DFT results

DFT (r2SCAN) gives Y₃Rh₂IrIn₃ (P-62m, no. 189) a calculated band gap with spin-orbit coupling of 0.00 eV.
DFT (r2SCAN) gives Fe4RhIr (C2/m) a calculated band gap with spin-orbit coupling of 0.00 eV.
hybrid DFT (HSE06) predicts that In₄GeS₃ (I4/mmm, no. 139) has a calculated band gap with spin-orbit coupling of 0.00 eV.
hybrid DFT (HSE06) gives CuTaTe₂ (P2₁/m, no. 11) a calculated band gap with spin-orbit coupling of 0.00 eV.
DFT (r2SCAN) predicts that Y₂Sc₂Sn₂O (I4/mmm, no. 139) has a calculated band gap with spin-orbit coupling of 0.00 eV.
hybrid DFT (HSE06) predicts that Na4Ac3SbS8 (R-3m) has a calculated band gap with spin-orbit coupling of 2.52 eV.
hybrid DFT (HSE06) predicts that ScRhIrGa (F-43m, no. 216) has a calculated band gap with spin-orbit coupling of 0.00 eV.
hybrid DFT (HSE06) predicts that CaIn₄SnSe₈ (R3m, no. 160) has a calculated band gap with spin-orbit coupling of 0.00 eV.
DFT (r2SCAN) gives Pd₃Pt (Cmmm, no. 65) a calculated band gap with spin-orbit coupling of 0.00 eV.
hybrid DFT (HSE06) gives Ag₂AuBi (P4/mmm, no. 123) a calculated band gap with spin-orbit coupling of 0.00 eV.
hybrid DFT (HSE06) predicts that PtBi₂Te (R-3m, no. 166) has a calculated band gap with spin-orbit coupling of 0.00 eV.
DFT (r2SCAN) gives Ho₅Co₂Bi (I4/mcm, no. 140) (remark: 4f levels left out) a calculated band gap with spin-orbit coupling of 0.00 eV.
DFT (r2SCAN) gives YCoIr (Imma, no. 74) a calculated band gap with spin-orbit coupling of 0.00 eV.
r2SCAN+rVV10 gives Hg2Cl5 (C2/c) a calculated band gap with spin-orbit coupling of 0.00 eV.
DFT (r2SCAN) predicts that Mg₂NiRhSb₂ (Ibam, no. 72) has a calculated band gap with spin-orbit coupling of 0.00 eV.
hybrid DFT (HSE06) gives BaIn₂Sb₂ (R-3m, no. 166) a calculated band gap with spin-orbit coupling of 0.14 eV.
DFT (r2SCAN) predicts that URuSn (P-62m) has a calculated band gap with spin-orbit coupling of 0.00 eV. In experiments on it, the band gap is 0 eV (ZrNiAl type, a metal, no gap).
r2SCAN+rVV10 predicts that YbMn₂Sb₂ (P-3m1, no. 164) has a calculated band gap with spin-orbit coupling of 0.00 eV. Experiment gives it a band gap of 0.4 eV (single crystal, thermal activation of resistance).
hybrid DFT (HSE06) gives ordered In₂Sn₀.₅Ge₀.₅Se₄ (R3m, no. 160) a calculated band gap with spin-orbit coupling of 0.00 eV.
r2SCAN+rVV10 gives La3SbN (P63/mmc) a calculated band gap with spin-orbit coupling of 0.00 eV.
DFT (r2SCAN) predicts that Ba₈Pt₅ (Amm2, no. 38) has a calculated band gap with spin-orbit coupling of 0.00 eV.
DFT (r2SCAN) predicts that Mg₂NiSn₂ (C2/m, no. 12) has a calculated band gap with spin-orbit coupling of 0.00 eV.
hybrid DFT (HSE06) predicts that Tl₄SrMn₃F₁₂ (Im-3m, no. 229) has a calculated band gap with spin-orbit coupling of 3.38 eV.
DFT (r2SCAN) predicts that RhSnBi (F-43m, no. 216) has a calculated band gap with spin-orbit coupling of 0.00 eV.
DFT (r2SCAN) predicts that Y₂RuSn (P4/mmm, no. 123) has a calculated band gap with spin-orbit coupling of 0.00 eV.
hybrid DFT (HSE06) predicts that La₉InGe₃S₂₁ (R3, no. 146) has a calculated band gap with spin-orbit coupling of 2.83 eV.
DFT (r2SCAN) predicts that TaV₂Ga (P4/mmm, no. 123) has a calculated band gap with spin-orbit coupling of 0.00 eV.
DFT (r2SCAN) gives Ni₄IrCu (C2/m, no. 12) a calculated band gap with spin-orbit coupling of 0.00 eV.
hybrid DFT (HSE06) predicts that La₂OsPtP₂O₂ (P-4m2, no. 115) has a calculated band gap with spin-orbit coupling of 0.00 eV.
hybrid DFT (HSE06) gives Y₈ZnTe₄Se₃ (R-3m, no. 166) a calculated band gap with spin-orbit coupling of 0.00 eV.
DFT (r2SCAN) predicts that Ca₃Pt (Pnma, no. 62) has a calculated band gap with spin-orbit coupling of 0.00 eV.
DFT (r2SCAN) gives Ba2GdCmO6 (Fm-3m) a calculated band gap with spin-orbit coupling of 0.00 eV.